Simulation summary

| Crystal | Space group | experiment | Method | Remark | Theoretical VBM–CBM gap [eV] |
|---|---|---|---|---|---|
| silver copper mercury iodide (AgCuHgI4) | P222 | - | HSE06 | - | 1.68 |
| barium nickel iron oxide (Ba4NiFe3O12) | R-3m | - | HSE06 | - | 0.00 |
| MnPtZn2 | I4/mmm | - | r2SCAN | - | 0.00 |
| kotoite-type Mn3(BO3)2 | - | - | HSE06 | - | 4.20 |
| C10H8Cl3NOS | P-1 | - | r2SCAN+rVV10 | - | 3.41 |
| silver gold telluride (AgAuTe2) | P4/mmm | - | HSE06 | - | 0.00 |
| rubidium cerium samarium sulfide (Rb4Ce3SmS8) | R-3m | - | HSE06 | 4f levels left out | 2.96 |
| scandium zirconium tin carbide (ScZrSnC) | P-3m1 | - | r2SCAN | - | 0.00 |
| calcium chromium oxide (Ca5Cr3O12) | Pnma | - | r2SCAN+U | - | 0.00 |
| lead magnesium zinc fluoride (PbMgZnF6) | P-31c | - | HSE06 | - | 6.16 |
| Rb3InV2O8 | P-3m1 | - | HSE06 | - | 5.08 |
| β-GaS | P63/mmc | band gap = 2.5 eV | HSE06 | - | 2.40 |
| yttrium iridium silicide (Y3Ir3Si2) | Pnma | - | r2SCAN | - | 0.00 |
| lithium titanium vanadium selenide (LiTiVSe4) | Cm | - | HSE06 | - | 0.45 |
| (NO)(IF5)(NO3) | P-1 | - | HSE06 | - | 3.26 |
| Ca2Co2GeC | Immm | - | r2SCAN | - | 0.00 |
| mercury zinc sulfide (HgZnS2) | I-42d | - | r2SCAN | - | 0.98 |
| hexagonal Li2O2 | P63/mmc | optical gap = 3.0 eV (powder, 295 K, UV/Vis diffuse reflectance) | HSE06 | - | 4.44 |
| CuSO4·H2O | P-1 | - | HSE06 | - | 4.21 |
| platinum tin antimonide (Pt4SnSb3) | Pmm2 | - | r2SCAN | - | 0.00 |
| molybdenum sulfide (MoS2) | P-6m2 | - | HSE06 | - | 1.54 |
| C10H22Cl2CuN2 | C2 | - | r2SCAN+rVV10 | - | 1.32 |
| ScZr2Rh9 intermetallic | P4/mmm | - | r2SCAN | - | 0.00 |
| Sc4SiSe2S | P2/m | - | HSE06 | - | 0.00 |